Simulation summary

A two-dimensional crystal of MoWS4 (space group Cmm2, orthorhombic) (thickness of 4 layers) was studied in optB88-vdW, where its E_vac − E_CBM equals 4.36 eV.

Within DFT (r2SCAN), Heusler AlVMn2 (remark: doubtful) is found to have a calculated electronic band gap of 0.00 eV.

The (110) surface of Ti4PdS8 (space group I-4m2) (9.9 Å film) was studied in TM (remark: doubtful), where its work function φ equals 5.35 eV.

As4SeS3Br4 (space group Cm) was studied in BEEF-vdW, where its formation enthalpy equals -0.38 eV per atom.

Within r²SCAN+rVV10, a v_Pt^{×} center in NiPtCoSi3 (space group R3m, rhombohedral) (periodic cell with 24 atoms) is found to have a density of states N(E) averaged over approximately E_F ± 0.4 eV of 0.476 states/eV per atom.

Within DFT-PBEsol, a (100)-oriented surface of ZnMgO2 (space group Pna21, orthorhombic) (t_film = 14.1 Å) is found to have a surface energy of 1.21 J m⁻².

Within MACE-MPA-0 (machine-learned potential), a S_As center (site 1 of 2) in Ga5As3Se3 (space group Pmm2, orthorhombic) (substitution level 1/12) is found to have an energy of substitution of -0.22 eV.

W substituting for Ca in CaF2 (space group Pnma) (1 in 8) was studied in DFT (r2SCAN), where its lattice parameter along the a axis equals 5.984 angstrom, its length of lattice vector b equals 3.568 angstrom, its unit-cell edge length c equals 7.127 angstrom, its mean dopant–neighbour distance over the 7 closest atoms equals 2.365 angstrom and its relative change in volume per atom equals 2.722 %.

Cl substituting for Se (site 1 of 3) in La6BiSe5 (space group C2/m) (1 in 15) was studied in hybrid DFT (HSE06) (remark: doubtful: it includes the strain energy of another functional's geometry), where its energy of substitution equals 1.14 eV.

Within rVV10, an As_Te center (next to 1 Sn, 1 Ti and 1 Zr) in SnTiZr2Te8 (space group P2/m, monoclinic) (substitution level 1/16) is found to have a density of states N(E) averaged over approximately E_F ± 0.4 eV of 0.519 states/eV per atom.

A (110)-oriented surface of Rh2SrAs2 (space group P21/c, monoclinic) (t_film = 7.8 Å) was studied in DFT-PBEsol, where its density of states N(E) averaged over approximately E_F ± 0.4 eV equals 0.403 states/eV per atom.

Within DD-PBE0, Sr2InSbO6 (space group C2/m) is found to have a calculated largest energy gap near the Fermi level of 4.273 eV and a calculated E_LUMO − E_HOMO of 4.273 eV. As measured, Sr2InSbO6 (P21/c) has a band gap of 4.2 eV (powder, diffuse reflectance).

Within DFT (r2SCAN), a neutral Zr-on-Hf antisite in HfZr2MoC4 (space group R3m) (32-atom cell, from the pure elements) (remark: doubtful: the cells may differ in a second way, such as a distortion that only some of them made, so their differences needn't come from the stated change) is found to have a defect formation enthalpy ΔH_f of 0.04 eV.

Within rev-vdW-DF2, SbAsSSe2 (space group Cm) is found to have a median energy of optical excitations of 2.139 eV and a mixing energy relative to Sb2SSe2 and As2SSe2 in the R-3m structure of 5.534 meV/atom.

Within hybrid DFT (HSE06), a (110)-oriented surface of ZnCu2La3 (space group P4/mmm, tetragonal) (t_film = 5.1 Å) (remark: doubtful) is found to have a density of states N(E) averaged over approximately E_F ± 0.2 eV of 0.902 states/eV per atom.

Hg3CdSTe3 (space group R3m, rhombohedral) was studied in DFT (r2SCAN), where its lattice parameter along the a axis equals 9.041 angstrom and its unit-cell edge length c equals 11.14 angstrom.

A (100)-oriented surface of Bi2Y2Ba2S (space group I4/mmm, tetragonal) (t_film = 7.7 Å) was studied in hybrid DFT (HSE06), where its density of states N(E) averaged over approximately E_F ± 0.2 eV equals 0.524 states/eV per atom.

WIr3Co2 (space group C2/m) was studied in EV93, where its density of states N(E) averaged over approximately E_F ± 0.2 eV equals 1.054 states/eV per atom, its spin polarization near the Fermi level equals -35.03 % and its highest spin magnetic moment among all atomic sites equals 1.516 μB.

Within DFT-PBEsol, a (111)-oriented surface of L12 Tl3Y (t_film = 8.1 Å) is found to have a work function φ of 3.85 eV.

Within DFT (r2SCAN), Ta6CrRu (space group I4/mmm) is found to have an average volume per atom of 16.6 Å³/atom.

A (110)-oriented surface of OsK2Br6 (space group C2/m, monoclinic) (t_film = 5.9 Å) was studied in mBEEF, where its ionisation energy equals 5.78 eV.

A (010)-oriented surface of Cu2O3 (space group Fdd2, orthorhombic) (t_film = 14.9 Å) was studied in hybrid DFT (HSE06), where its ionisation energy equals 7.87 eV.

A (001)-oriented slab of Ru6V5Mg (≈13-Å-thick layer, film plane {110} in the underlying cubic frame) was studied in hybrid DFT (HSE06), where its calculated electronic band gap equals 0.00 eV.

Within DFT (r2SCAN), a C_i^{×} center in La4CaTe5 (space group I4/m, tetragonal) (periodic cell with 30 atoms) is found to have a largest displacement magnitude among host-lattice atoms of 0.384 angstrom.